PbAs2O6 (P-31m): calculated and measured properties

Lattice constant c
- expt.: 5.504 Å (powder X-ray diffraction)
- expt.: 5.49 Å (PbSb2O6 type)
- calculated, DFT (PBE): 5.561 Å
- calculated, HSE06 hybrid DFT: 5.544 Å
- calculated, DFT (PBEsol): 5.478 Å
- calculated, r2SCAN meta-GGA: 5.523 Å

Lattice constant a
- expt.: 4.87 Å (PbSb2O6 type)
- calculated, DFT (PBEsol): 4.925 Å
- calculated, DFT (PBE): 4.976 Å
- calculated, HSE06 hybrid DFT: 4.881 Å
- calculated, r2SCAN meta-GGA: 4.895 Å

Density
- expt.: 6.42 g/cm³ (288 K)
- calculated, HSEsol: 6.75 g/cm³
- calculated, r2SCAN meta-GGA: 6.57 g/cm³
- calculated, HSE06+D3: 6.74 g/cm³
- calculated, r2SCAN+rVV10: 6.64 g/cm³
- calculated, HSE06 hybrid DFT: 6.59 g/cm³
- calculated, DFT (PBEsol): 6.538 g/cm³
- calculated, DFT (PBE): 6.309 g/cm³